DFT results

MgZnS$_2$ (R3m)
functional: DFT (r2SCAN)
theoretical least direct gap: 3.03 eV

MgZnO2 (P3m1)
functional: DFT (r2SCAN)
theoretical least direct gap: 2.31 eV
measured: MgZnO2 (alloy, P63mc): band gap = 4.5 eV (film)